DFT results

SevenNet-0 (machine-learned potential) gives YCuPb (No. 194) an atomic volume of 22.8 Å³/atom.

LDA gives TaW₂B₄ (No. 71) an atomic volume of 9.5 Å³/atom.

HSE06+D3(BJ) predicts that InSbSe₂Te (No. 156) has an atomic volume of 26.4 Å³/atom.

PBEsol predicts that ZrNi₂In₅ (No. 139) ((001) biaxial strain, ε = +0.5%) has an atomic volume of 18.4 Å³/atom.

PBEsol predicts that IrCo₃Ni₃ (No. 160) has an atomic volume of 11.2 Å³/atom.

PET-MAD-S 1.6 (machine-learned potential) predicts that Ca2N2Br (C2/c) has an atomic volume of 18.2 Å³/atom.

PET-MAD-S 1.6 (machine-learned potential) gives Ge₂Si₅C (No. 156) (pressure: 6 GPa) an atomic volume of 17.1 Å³/atom.

PBEsol gives Zn2GaPN4 (I-4) an atomic volume of 10.6 Å³/atom.

r²SCAN+D3(BJ) predicts that W₃TiS₆Te₂ (No. 44) has an atomic volume of 20.1 Å³/atom.

r2SCAN predicts that In₅GaAlP₇ (No. 160) has an atomic volume of 24.1 Å³/atom.

r2SCAN predicts that Ta₄TiNbFe₂ (No. 123) has an atomic volume of 16.0 Å³/atom.

PET-OMAD-S+D3(BJ) (machine-learned potential) gives MgHgZn2TeSe3 (P1) an atomic volume of 25.3 Å³/atom.

r2SCAN gives La4Pt2Pd2As3P (C2) (-2% biaxial strain in the (001) plane) an atomic volume of 21.6 Å³/atom.

r²SCAN+D3(BJ) predicts that Zr3TiSe8 (R-3m) (at 1 GPa) has an atomic volume of 24.6 Å³/atom.

PBEsol gives Pb₂ZnWO₆ (No. 87) (pressure: 6 GPa) an atomic volume of 12.2 Å³/atom.

r2SCAN predicts that Mn₃NiAl₄ (No. 69) has an atomic volume of 13.3 Å³/atom.

PBEsol gives Cu₂HgSiO₄ (No. 31) an atomic volume of 11.9 Å³/atom.

MACE-MPA-0 (machine-learned potential) gives WMoIr₂Co₄ (No. 38) ((001) biaxial strain, ε = +1%) an atomic volume of 12.9 Å³/atom.

r²SCAN+rVV10 gives cotunnite-type SnCl₂ (No. 62) an atomic volume of 26.8 Å³/atom. In experiments on it, the volume is 26.49 Å³/atom (diffraction).

PBEsol gives CsRbIn₂Br₄ (No. 5) (C2-type order, 67% pairs of dissimilar atoms) an atomic volume of 39.0 Å³/atom.

PBEsol predicts that CrZn12 (Im-3) (remark: not the ground state) has an atomic volume of 14.5 Å³/atom.

HSE06 gives BaSrLaTaO6 (Cm) an atomic volume of 15.6 Å³/atom.

rev-vdW-DF2 predicts that NiGa₂S₄ (No. 12) ((001) biaxial strain, ε = -3%) has an atomic volume of 18.6 Å³/atom.

r2SCAN predicts that monoclinic AgSbS₂ (No. 15) ((100) biaxial strain, ε = -1.2%) has an atomic volume of 23.9 Å³/atom. Measurements on unstrained AgSbS2 (C2/c) find a volume of 23.17 Å³/atom (diffraction).

GFN1-xTB (tight binding) predicts that NbS₂ (No. 187) (pressure: 3 GPa) (remark: doubtful: it relaxed to a cell whose proportions differ from the given one's by over 8%) has an atomic volume of 16.5 Å³/atom.

HSE06+D3 gives ClF₅ (No. 36) (remark: doubtful: two programs disagree under rev-vdW-DF2) an atomic volume of 14.4 Å³/atom.

rVV10 gives CH4 (I-43m) (remark: doubtful: two programs disagree under rVV10) an atomic volume of 9.0 Å³/atom.

MACE-MPA-0 (machine-learned potential) predicts that PbPdPt₂O₆ (No. 65) has an atomic volume of 12.9 Å³/atom.

r2SCAN gives In₃AlP₂Sb₂ (No. 156) an atomic volume of 28.8 Å³/atom.

MACE-MPA-0 (machine-learned potential) gives Nb₂Ir₂GaBi (No. 122) an atomic volume of 20.2 Å³/atom.

PET-OMat-S (machine-learned potential) predicts that HfCo₆Ge₆ (No. 191) has an atomic volume of 13.2 Å³/atom.

PBEsol predicts that Sc₆C₂N (No. 12) has an atomic volume of 16.6 Å³/atom.